Benchmark for C12H7NO3 (P-1)

### Volume
| source | value | notes |
|---|---|---|
| HSE06+D3 | 9.987 Å³/atom | calculated |
| rVV10 | 9.641 Å³/atom | calculated |
| r2SCAN+rVV10 | 9.51 Å³/atom | calculated |
| r2SCAN+D3(BJ) | 9.654 Å³/atom | calculated |
| expt. | 10.20 Å³/atom | 293 K, diffraction |